Computed values

Q: What does rev-vdW-DF2 give for GaB<sub>2</sub>N<sub>2</sub>As (No. 42)?
A: The computed electronic band gap is 0.67 eV.

Task: estimate the PBEsol result for FeNi<sub>2</sub>Ga (No. 123).
Answer: magnetization M 0.76 μ_B/atom
When FeNi2Ga (orthorhombic martensite) is measured, the saturation moment per atom is 0.792 μB (5 K).

Task: estimate the PBEsol result for Ba3Hf2O7 (I4/mmm).
Answer: volume per atom 15.4 A^3/atom

Q: What does HSE06 give for MoSe2 (C2/m) (on the lattice of MoTe2)?
A: The computed electronic band gap is 0.00 eV.
In the lab, unstrained MoSe2 (P63/mmc) shows a band gap of 1.1 eV (indirect).

Q: What does r2SCAN+rVV10 give for MnPt<sub>3</sub>O<sub>8</sub> (No. 166)?
A: The volume per atom is 11.5 A^3/atom.

Task: estimate the HSE06+D3(BJ) result for TaTi3Se6Te2 (P-6m2) (on the lattice of TaMo3Se6Te2).
Answer: density of electronic states g(E) within roughly 0.4 eV on either side of the Fermi level 0.348 states/eV per atom

Q: What does WC give for ScIrCoGe (No. 216) (constrained to the ScIrCoSn lattice)?
A: The density of electronic states g(E) within roughly 0.2 eV on either side of the Fermi level is 0.376 states/eV per atom, the average band velocity magnitude at E<sub>F</sub> is 4.317 10⁵ m/s, the spin polarization near the Fermi level is 80.59 % and the max. atomic spin moment m<sub>s</sub> is 1.122 Bohr magnetons.

Task: estimate the PET-OMat-S (machine-learned potential) result for Mn<sub>5</sub>Fe<sub>4</sub>Ni (No. 123) (remark: without LO-TO splitting).
Answer: highest-frequency Γ mode without LO–TO splitting 279 cm⁻¹

Q: What does r2SCAN give for chromic fluoride (No. 221)?
A: The magnetization M is 0.75 μ_B/atom.

Q: What does LDA give for ReCr5 (Cmmm)?
A: The density of electronic states g(E) within roughly 0.2 eV on either side of the Fermi level is 0.925 states/eV per atom.

Q: What does r2SCAN give for scheelite-type LuVO4 (I41/a) (+1% uniaxial strain along [110])?
A: The computed electronic band gap is 2.86 eV.
Experimentally, unstrained LuVO4 (I41/amd) has a band gap of 3.87 eV (luminescence excitation spectra).

Task: estimate the PBEsol result for ordered HgGe<sub>0.5</sub>Si<sub>0.5</sub>As<sub>2</sub> (No. 1).
Answer: D<sub>calc</sub> 6.669 g cm⁻³, avg. NN distance r<sub>NN</sub> 2.438 angstrom, a 7.146 angstrom, cell parameter along the b axis 7.161 angstrom and lattice constant c 8.279 angstrom

Q: What does PET-OMat-S (machine-learned potential) give for IrCoZnGa (F-43m)?
A: The lowest zone-centre optic mode frequency (negative when imaginary) is 155.6 cm⁻¹.

Q: What does PBEsol give for TaRh5 (Cmmm) (+1% biaxial strain in the (010) plane, other dimensions held)?
A: The density of electronic states g(E) within roughly 0.2 eV on either side of the Fermi level is 0.826 states/eV per atom, the energy difference ΔE with respect to the unstrained lattice is 5.565 meV/atom and the average in-plane stress (tensile positive) is 6.138 GPa.

Q: What does r2SCAN give for cobalt phosphoselenide (No. 14) (-1.2% equibiaxial strain in (100))?
A: The volume per atom is 14.6 A^3/atom.

Q: What does rVV10 give for Mo<sub>5</sub>W<sub>4</sub>Al (No. 123) (constrained to the Ta<sub>5</sub>W<sub>4</sub>Al lattice)?
A: The computed electronic band gap is 0.00 eV.

Q: What does PET-OMat-S (machine-learned potential) give for Mo<sub>2</sub>PtNiSi<sub>2</sub> (No. 216)?
A: The volume per atom is 15.9 A^3/atom.

Task: estimate the HSE06 result for WCr2PtC (P4/mmm) (on the lattice of WCr2PtN).
Answer: density of electronic states g(E) within roughly 0.4 eV on either side of the Fermi level 0.382 states/eV per atom and max. atomic spin moment m<sub>s</sub> 2.315 Bohr magnetons

Q: What does PET-OMat-S (machine-learned potential) give for Lu5Cu4Al (P4/mmm)?
A: The E<sub>form</sub> is -0.32 eV/atom.

Task: estimate the BLYP result for CaTiIrAl (No. 93) (remark: doubtful).
Answer: density of electronic states g(E) within roughly 0.4 eV on either side of the Fermi level 0.503 states/eV per atom

Q: What does r2SCAN give for MgTi<sub>2</sub>TaO<sub>6</sub> (No. 146) (-0.8% equibiaxial strain in (0001))?
A: The volume per atom is 10.6 A^3/atom.

Q: What does SevenNet-l3i5 (machine-learned potential) give for In<sub>3</sub>GaAl<sub>2</sub>Sb<sub>6</sub> (No. 21) (remark: without LO-TO splitting)?
A: The highest-frequency Γ mode without LO–TO splitting is 264 cm⁻¹.

Task: estimate the PBEsol result for PdCu (Pmmn) (on the lattice of PdAg) (remark: doubtful: the average over energy may be far from the value at the Fermi level itself, and can even change the other way).
Answer: density of electronic states g(E) within roughly 0.2 eV on either side of the Fermi level 0.754 states/eV per atom

Task: estimate the PET-MAD-S 1.6+D3(BJ) (machine-learned potential) result for ordered ZrS<sub>1.5</sub>Se<sub>0.5</sub> (No. 12).
Answer: K<sub>0</sub> 35 GPa